First-principles data

When tetragonal BaLa2ZnO5 in I4/mcm is calculated with HSE06, the static dielectric constant is 34. When BaLa2ZnO5 (I4/mcm) is measured, the static permittivity is 20.3 (ceramic, microwave frequency).
We ran optB86b-vdW on rhombohedral CdCN2 in R-3m and found that its volume is 13 Å³ per atom. As measured, it has a volume of 13.10 Å³/atom (diffraction).
We ran the Boltzmann equation for a metal (on r2SCAN's electron-phonon coupling, with PBEsol's spin-orbit correction) on Nb3Sb in Pm-3n and found that its mean free path of electrons at 300 K in r2SCAN, with any correction for spin-orbit coupling is 5.0 nm, its phonon-limited resistivity at 300 K in r2SCAN, with any correction for spin-orbit coupling is 74.01 μΩ cm, its resistivity at 300 K of a square wire 8 nm wide in r2SCAN, with any correction for spin-orbit coupling is 103.7 μΩ cm, its Drude lifetime of the electrons at 300 K is 12.67 fs, its ratio of the highest to the lowest resistivity by direction in r2SCAN, with any correction for spin-orbit coupling is 1.00 and its phonon-limited resistivity at 300 K along the best direction in r2SCAN, with any correction for spin-orbit coupling is 74.01 μΩ cm.
We ran HSE06 on monoclinic La3RhO6 in P2_1/c and found that its formation energy is -2.8 eV per atom.
We ran r2SCAN on spinel Y2CdTe4 and found that its formation energy is -1.4 eV per atom.
When the (0001) surface of hexagonal ZrAgZn in P6_3/mmc is calculated with r2SCAN, the surface energy is 1.6 J/m².
We ran r2SCAN, with independent particles on tetragonal Hf4NiIr in I422 and found that its film's extinction coefficient k at 248 nm is 2.37 and its film's refractive index n at 248 nm is 2.05.
When the (131) surface of orthorhombic Ta5V in Cmmm is calculated with r2SCAN, the work function is 4.7 eV.
We ran r2SCANh on orthorhombic BaY2O4 in Pnma and found that its formation energy is -3.6 eV per atom.
We ran vdW-DF3-opt2 on lithium niobite (LiNbO2) and found that its magnetic moment is 0.0 μB per atom.
We ran r2SCAN on NaPrZn7Al in Pmm2 and found that its formation energy is -0.2 eV per atom.
We ran r2SCAN on cubic Cu2ZrGa in Fm-3m and found that its volume is 15 Å³ per atom.
We ran r2SCAN on La2C in R-3m and found that its formation energy is -0.2 eV per atom.
When orthorhombic CaSn2O5 in Pbam is calculated with r2SCAN, the density is 5.62 g/cm³, the energy above competing phases is 36 meV/atom and the cohesive energy is 5.08 eV/atom.
When the (111) surface of cubic Pd3CdH in Pm-3m is calculated with r2SCAN, the work function is 4.9 eV.
We ran r2SCAN+U on β-Cr2P2O7 and found that its magnetic moment is 0.0 μB per atom.
When monoclinic Mg4Mo2O9 in C2/c is calculated with HSE06 (remark: the magnetic order is undecided), the magnetic moment is 0.1 μB per atom.
We ran HSE06 on triclinic Al11O15N in P1 and found that its computed band gap is 6.0 eV.
We ran r2SCAN on rhombohedral Pr3Rh7Pd2 in R-3m and found that its ratio of the second-greatest to the greatest of the three principal plasma energies is 1, its share of sunlight that a flat surface absorbs is 34 %, its transmittance of daylight through a film 10 nm thick is 20 %, its plasmonic quality −ε1/ε2 at 633 nm is 0.36, its reflectance at 633 nm is 65 % and its contrast of the reflectance between polarisations at 633 nm is 10 points.
When DyAgTe2 in P-421m is calculated with r2SCAN, the bulk modulus is 46 GPa.
We ran Boltzmann equation in r2SCAN+rVV10 on tetragonal MgHg3S4 in I-42m (temperature: 300) and found that its mean lattice thermal conductivity at 300 K by the Boltzmann equation in r2SCAN is 0.43 W/(m K), its lattice thermal conductivity in its worst direction at 300 K by the Boltzmann equation in r2SCAN is 0.37 W/(m K), its ratio of the best direction's lattice thermal conductivity to the worst's at 300 K by the Boltzmann equation in r2SCAN is 1.26, its mean width of the phonons, as a share of their frequency, at 300 K by the Boltzmann equation in r2SCAN is 7.84 % and its share of the lattice thermal conductivity that is tunnelling between modes at 300 K by the Boltzmann equation in r2SCAN is 38.29 %.
We ran r2SCAN on tetragonal CuZn2AlTe4 in I-42m and found that its largest coupling of a longitudinal thickness vibration is 0.1 %, its largest longitudinal piezoelectric strain coefficient is 1.1 pC/N, its largest longitudinal piezoelectric stress coefficient is 0.07 C/m², its largest transverse coefficient e31,f of a clamped film is 0.07 C/m², its largest longitudinal piezoelectric voltage coefficient is 11.4 mV m/N and its largest harvesting figure e31,f²/ε is 0.0 GPa.
We ran r2SCAN on trigonal Ca2YbO3 in P-3m1 and found that its volume is 14 Å³ per atom.
When Heusler Co2FeGe in Fm-3m is calculated with r2SCAN, the contrast of the reflectance between polarisations at 633 nm is 0 points, the mean ε2 of the transitions between bands from 800 to 2500 nm is 3.3, the mean absorption of a small sphere in water from 700 to 1350 nm is 7.2 μm² per μm³ and the mean absorption of a small sphere in water from 400 to 700 nm is 13.3 μm² per μm³.